Benchmark for Sr2Co(OH)6 (P21/c)

Volume. Measurements give 9.54 Å³/atom (298 K, diffraction). Calculations give 9.53 Å³/atom with r²SCAN+U.